C15 KBi2
functional: PET-OMat-S (machine-learned potential)
volume: 37 Å^3/atom

Ge2Sb2Se5 (P-3m1, no. 164)
functional: DFT-LDA
volume: 24 Å^3/atom

MgPb (C2/m, no. 12)
functional: DFT (PBE)
volume: 27 Å^3/atom

beta-Si3N4 (P63/m)
functional: DFT (PBEsol)
volume: 10 Å^3/atom
observed: volume = 10.40 Å³/atom (295 K, diffraction)

In3Ga2As5 (I-4m2)
functional: CHGNet 0.3.0 (machine-learned potential)
volume: 27 Å^3/atom

ordered In0.5Ga0.5Se (Cm, no. 8)
functional: SevenNet-0+D3(BJ) (machine-learned potential)
volume: 27 Å^3/atom

GaAs (gallium arsenide)
functional: DFT (PBE)
volume: 24 Å^3/atom
observed: volume = 22.59 Å³/atom (diffraction)

InGaAl2N4 (Cm)
functional: PET-OMAD-S+D3(BJ) (machine-learned potential)
volume: 12 Å^3/atom